At the DD-r2SCANH level, Y2ScGaN4 in Pmmm shows a computed smallest direct gap of 1.541 eV. At the PET-OMAD-S (machine-learned potential) level, chalcopyrite beryllium silicon nitride in No. 122 shows an energy of formation of -1.4 eV/atom. According to LDA, Ti2MoAl5 in No. 47 has a density of states within about 0.2 eV of the Fermi level of 0.611 states/eV per atom. At the PBEsol level, ordered Ga0.2Al0.8P in No. 119 shows an energy of formation of -0.5 eV/atom. At the mBEEF level, LaAuGa2Al4 in No. 123 shows a density of states within about 0.2 eV of the Fermi level of 0.226 states/eV per atom. At the r2SCAN+rVV10 level, Ti2SSeTe2 in No. 6 shows an energy of formation of -1.2 eV/atom. At the SevenNet-l3i5 (machine-learned potential) level, CaY2Te3 in No. 164 shows an elastic constant C44 of 30.45 GPa, a Poisson's ratio (Hill average) of 0.332, a longitudinal speed of sound in a polycrystal of 3.509 km/s, a transverse speed of sound in a polycrystal of 1.762 km/s and an elastic Debye temperature of 188.2 K. According to PBEsol, Ga3BNAs3 in No. 8 has a bulk modulus of 84 GPa. At the PBEsol level, KSr2InBr6 in R3 shows an elastic constant C13 of 14.99 GPa, an elastic constant C33 of 18.73 GPa, an elastic constant C44 of 7.12 GPa, a Poisson's ratio (Hill average) of 0.370, a longitudinal speed of sound in a polycrystal of 2.669 km/s and a transverse speed of sound in a polycrystal of 1.213 km/s. At the B3LYP level, Sr4SiGeO8 in No. 22 shows a computed smallest direct gap of 5.680 eV. At the SevenNet-l3i5 (machine-learned potential) level, Rh3CoGa2 in P2/m shows a shear modulus (Hill average) of 38.61 GPa, a Young's modulus (Hill average) of 108.9 GPa, a Poisson's ratio (Hill average) of 0.411, a longitudinal speed of sound in a polycrystal of 4.978 km/s, a transverse speed of sound in a polycrystal of 1.936 km/s and an elastic Debye temperature of 273.6 K. At the r2SCAN level, KCuH2 in No. 12 (+3% [001] uniaxial strain, lateral dimensions fixed) shows a static permittivity of 9. According to PET-MAD-S 1.6 (machine-learned potential), Y3CuAl5 in No. 189 (remark: without LO-TO splitting) has a top optical phonon of 301 cm-1. According to PBEsol, NaLiBe2As2 in No. 164 has an energy of formation of -0.4 eV/atom. According to r2SCAN, FeCoSn2Si2 in No. 5 has a density of states within about 0.4 eV of the Fermi level of 0.661 states/eV per atom and a highest zone-centre vibration of the computed cell of 310.6 cm⁻¹. At the r2SCAN level, 2H-Si0.5Ge0.5 shows a volume of 21 Å³/atom. According to optB86b-vdW, Nb3Mn2Pd in P4/mmm has a density of states within about 0.4 eV of the Fermi level of 0.728 states/eV per atom. According to r2SCAN+D3(BJ), ZrHf2S3Se3 in P3m1 (on the lattice of ZrPt2S3Se3) (remark: without LO-TO splitting) has a top optical phonon of 352 cm-1. According to rVV10, TlIn3H4Se4 in No. 1 has a volume of 25 Å³/atom. At the PBEsol level, CaIn2TiO6 in No. 146 shows an energy of formation of -2.4 eV/atom. According to PBEsol, CsC2O2 in C2/m (+2.4% uniaxial strain along [010], other dimensions held) has an energy relative to the unstrained cell of 1.427 meV/atom and a uniaxial stress, positive in tension of 0.994 GPa. According to PET-OMAD-S (machine-learned potential), ordered Ge0.8Sn0.2Te in No. 71 has a lowest optical phonon at the zone centre (negative if imaginary) of -67.38 cm⁻¹. At the PBEsol level, CaYAgSe3 in Cmcm shows a hole mass (harmonic mean over directions) of 0.470 m_e. At the PET-OMat-S (machine-learned potential) level, CV2 in No. 164 ([0001] axis strained uniaxially by +3%) shows a volume of 11 Å³/atom. When unstrained CV2 (Pbcn) is measured, the volume is 10.99 Å³/atom (diffraction).